First-principles data

[PBE] bismuth selenochloride (Pnma, orthorhombic), [010]–[001] shear strain: +3.38%: mean electron mass = 0.33 m_e
[MACE-MPA-0 (machine-learned potential)] bismuth selenide, two-dimensional crystal, biaxial strain ε∥ = +3.2%: energy relative to the unstrained cell = 7.910 meV/atom, mean in-plane stress, positive in tension = 0.817 N/m
[PBE] Nb2CuCo (P4/mmm, tetragonal), -3% uniaxial deformation along [110], cell otherwise fixed: net moment = 0.0 μB/atom
[PET-MAD-S 1.6 (machine-learned potential)] Al7P2As5 (R3m, rhombohedral): bulk modulus = 71 GPa
[PBEsol] LaCoO3 (Imma), -4.5% biaxial strain in the (010) plane: lattice constant a = 5.097 Å, lattice constant b = 7.994 Å, lattice constant c = 5.191 Å, density = 7.720 g/cm³, mean distance to the nearest neighbour = 1.983 Å, shortest distance from Co to its first shell of neighbours = 1.844 Å; vs measured: unstrained LaCoO3 (R-3c): density = 7280 kg/m³ (298 K, theoretical density from lattice constants)
[PBE] MoGeSi (I4mm, tetragonal): density = 7.527 g/cm³, mean distance to the nearest neighbour = 2.636 Å, lattice constant a = 3.277 Å, lattice constant c = 8.082 Å, mean distance from the Mo site to its 10 nearest neighbours = 2.677 Å
[PBEsol] La3YAl4O12 (Im-3m, cubic): volume = 11 Å³/atom
[PBE] cubic boron antimonide: volume = 18 Å³/atom
[PET-MAD-S 1.6 (machine-learned potential)] MgAg2 (Immm, orthorhombic), under uniaxial strain of -1.5% in the [001] direction: volume = 18 Å³/atom
[MEAM (force field)] NiMn (P4/mmm, tetragonal): volume = 12 Å³/atom; vs measured: volume = 11.89 Å³/atom (diffraction)
[PBEsol] MnPtPdNi (Pmmm, orthorhombic) (remark: without LO-TO splitting): top optical phonon = 252 cm-1
[LDA] ScSbSe2Te (R3m, rhombohedral), under uniaxial strain of +0.75% in the [1-100] direction (remark: doubtful): mean electron mass = 0.49 m_e